Simulation summary

Task: estimate the DFT-r2SCAN result for K2AgAlCl6 [Fm-3m].
Answer: volume 25.2 Å³ per atom

Q: What does DFT-PBEsol give for GeSi3 [#160] (remark: without LO-TO splitting)?
A: The top optical phonon is 499 cm⁻¹.
Measurements on Si0.75Ge0.25 (diamond-type random alloy, Fd-3m) find a highest zone-centre phonon of 502 cm⁻¹ (film, 300 K, Raman scattering).